Simulation summary

Calculations on In2GaPAs2 in Imm2, #44 with r²SCAN yield a min. optical phonon freq. at Γ (imag. as negative) of 56.19 1/cm, a mean phonon thermal conductivity κ_ph at a temperature of 300 K of 20.04 W m-1 K-1 and a κ_l,avg (300 K, no isotope scattering) of 20.13 W m-1 K-1.

With HLE17, we obtain for ordered Ba0.5Sr0.25Ca0.25S in P2/m, #10 a directionally averaged hole effective mass (harmonic mean) of 0.838 m0.

Calculations on LiCaN in P42/mmc with PET-OMat-S (machine-learned potential) yield a formation energy from the elements of -0.69 eV per atom. Experiment gives LiCaN (Pnma) a formation enthalpy of -217 kJ/mol, or -0.749 eV/atom (powder, high-temperature oxide melt drop solution calorimetry).

With PBEsol, we obtain for Co2ZnGe2 in P-3m1, #164 a DOS near E_F (about ±0.2 eV) of 0.667 states/eV per atom, a Voigt–Reuss–Hill shear modulus of 66.09 GPa, an isotropic Young's modulus in the Voigt–Reuss–Hill (VRH) scheme of 173.9 GPa, a C11 of 231.6 GPa, a C12 of 99.97 GPa and a C13 of 106.6 GPa.

With optB86b-vdW, we obtain for Fe6IrRh2Au3 in C2/m a calculated energy gap of 0.00 eV.

With HSE06, we obtain for BeMg3S4 in I-42m, #121 a volume of 20.3 Å³ per atom.

With PBEsol, we obtain for Zr2VSi2Ge in Cmmm a min. optical phonon freq. at Γ (imag. as negative) of -41.37 1/cm.

Calculations on AlIn3N2PAs in P1, #1 (uniaxial [001] strain of -2%) with PBEsol yield an E_strained − E_unstrained of 2.610 meV atom⁻¹ and a uniaxial stress (+ tensile, − compressive) of -2.168 GPa.

With vdW-DF-cx, we obtain for MgC2 in P42/mnm, #136 a min. optical phonon freq. at Γ (imag. as negative) of -85.13 1/cm.

With PBEsol, we obtain for LaYTl2S4 in P2/m, #10 ((001)-plane biaxial strain: +2.4%, cell clamped out of plane) a min. optical phonon freq. at Γ (imag. as negative) of 24.76 1/cm, a mean high-frequency relative permittivity of 7.169 and a polarization-averaged long-wavelength refractive index of 2.677.

With PBEsol, we obtain for Ta4Cu in Fmmm (remark: without LO-TO splitting) a maximum zone-center phonon frequency (no LO-TO splitting) of 213 1/cm.

With PET-OMAD-S (machine-learned potential), we obtain for HfPtPd2 in P4/mmm, #123 (remark: without LO-TO splitting) a maximum zone-center phonon frequency (no LO-TO splitting) of 189 1/cm.

Calculations on Ir3CuAl4 in P4/mmm, #123 with HSE06 (remark: doubtful: it includes the strain energy of another functional's geometry) yield a formation energy from the elements of -0.92 eV per atom.

With SevenNet-0 (machine-learned potential), we obtain for Lu2IrNi3 in R-3m a formation energy from the elements of -0.61 eV per atom.

Calculations on InAl2PAs2 in Immm with PBEsol yield a DOS near E_F (about ±0.2 eV) of 0.372 states/eV per atom.

Calculations on KCs4CuO2Se in P4/mmm, #123 with PBEsol yield a Voigt–Reuss–Hill shear modulus of 8.08 GPa, an isotropic Young's modulus in the Voigt–Reuss–Hill (VRH) scheme of 21.62 GPa, a C11 of 39.04 GPa, a C12 of 9.84 GPa and a C13 of 13.35 GPa.

Calculations on Mn2Ge in P63/mmc, #194 (under biaxial strain of +0.5% in the (0001) plane) with HSE06 (remark: doubtful; without LO-TO splitting) yield a maximum zone-center phonon frequency (no LO-TO splitting) of 216 1/cm.

Calculations on CdHg3Se4 in R3m (at 0.5 GPa) with PBEsol yield a min. optical phonon freq. at Γ (imag. as negative) of 18.89 1/cm.

Calculations on TiIrSi2 in Pmn21 with PET-OMat-S (machine-learned potential) yield a formation energy from the elements of -0.60 eV per atom.

With LDA, we obtain for In2Ge2ScGaSe6 in C2, #5 (remark: doubtful: it includes the strain energy of another functional's geometry) a formation energy from the elements of -0.56 eV per atom.

Calculations on Hf2Ge in I4/mcm (-1% uniaxial strain along [110]) with HSE06 (remark: without LO-TO splitting) yield a maximum zone-center phonon frequency (no LO-TO splitting) of 254 1/cm.

With r2SCAN+SOC, we obtain for AgRhCuSi in F-43m, #216 (lattice fixed to that of IrRhCuSi) a calculated energy gap of 0.00 eV.

Calculations on Mo2RuNi in P4/mmm, #123 with PET-OMat-S (machine-learned potential) (remark: without LO-TO splitting) yield a maximum zone-center phonon frequency (no LO-TO splitting) of 221 1/cm.

Calculations on MnPd2PtO6 in Cmmm with r2SCAN+rVV10 (remark: doubtful: it includes the strain energy of another functional's geometry) yield a formation energy from the elements of -0.98 eV per atom.